Calculated properties

B2 AuMg in Pm-3m
functional: MS2
cell volume per atom: 17.3 Å³ per atom
measured: volume = 17.31 Å³/atom (diffraction)

Ruddlesden–Popper Na2La2Ti3O10, at p = 2 GPa
functional: PET-OMat-S (machine-learned potential)
cell volume per atom: 12.5 Å³ per atom
measured: Na2La2Ti3O10 (I4/mmm) at ambient pressure: volume = 12.36 Å³/atom (diffraction)

L12 PdAu3 in Pm-3m
functional: LDA
cell volume per atom: 16.0 Å³ per atom

cubic CaTa2O6 in Fm-3m
functional: PBE+U
cell volume per atom: 13.9 Å³ per atom
measured: CaTa2O6 (Pnma): volume = 12.41 Å³/atom (diffraction)